Calculated properties

formula  space group  system  measured  method  cell volume per atom [Å³ per atom]
cubic caesium lithium molybdate  -  -  -  r2SCAN0  22.0
SnGa2Co3  Cmmm  -  -  r²SCAN  15.0
NiCoSe2  P-3m1  no spin  -  r²SCAN  14.8
LiV5O8  Pmna  -  -  r²SCAN  10.3
chalcopyrite BeCN2  -  -  -  r²SCAN  6.1
strontium mononitride (SrN)  Fm-3m  -  -  r²SCAN  19.2
Cu2K2CsCl7  Cmce  -  -  r2SCAN+rVV10  25.5
H3OVBr3  P63  -  -  r2SCAN+U  19.1
FeCuSeI  P3m1  -  -  r2SCAN+rVV10  24.1
Pt4RhCe2Si3  P4/nmm  -  -  r²SCAN  17.8
AuAgNa2S2  C2/c  -  -  r²SCAN  22.9
aluminum chloride oxide (AlOCl)  I4/m  -  AlOCl (Pmmn): volume = 16.71 Å³/atom (diffraction)  r²SCAN  15.7
ZnCa  Pm-3m  -  -  r2SCAN+rVV10  24.0
InScCa2S4  Cmmm  -  -  r2SCAN+rVV10  22.7
C8O4Se2  Pnnm  -  volume = 15.39 Å³/atom (diffraction)  r2SCAN+D4  14.8
CrTlCl3  C2/c  -  -  r2SCAN+U+rVV10  25.1
MoLaN3  R3c  -  -  r2SCAN+rVV10  13.0
Mo2WB2  Cmmm  -  -  r²SCAN  11.4
InAuEu  Pnma  -  volume = 25.03 Å³/atom (diffraction)  GGA-PBE  25.6
Ni6Zn2B  P-3m1  -  -  r²SCAN  10.7
manganese(II) chromate (MnCrO4)  I-4  -  MnCrO4 (Cmcm): volume = 12.84 Å³/atom (298 K, diffraction)  r2SCAN+U  22.3
Ni(OH)4  Aea2  -  -  r2SCAN+U+rVV10  6.5
lithium boronitride (Li3BN2)  C2/m  -  Li3BN2 (P42/mnm): volume = 9.45 Å³/atom (diffraction)  r2SCAN+rVV10  9.1
NiLiOF  P4/nmm  -  -  r2SCAN+U  8.7
In2NaRbTe4  P4/nbm  -  -  r²SCAN  34.7
LiCrGeO4  Imma  -  -  r²SCAN  9.5
V2TiSi6  C222  -  -  r²SCAN  13.0
Mg4BaGeAs2  R-3m  -  -  r2SCAN+rVV10  24.7
Lu2BeO4  Cmc21  -  -  r²SCAN  11.7
AuKTe  P63/mmc  -  volume = 30.36 Å³/atom (diffraction)  r²SCAN  31.3
HfZn2Sr2N4  R-3m  -  -  r²SCAN  13.7
Ba2CrOsO6  P63/mmc  -  -  r2SCAN+U  13.2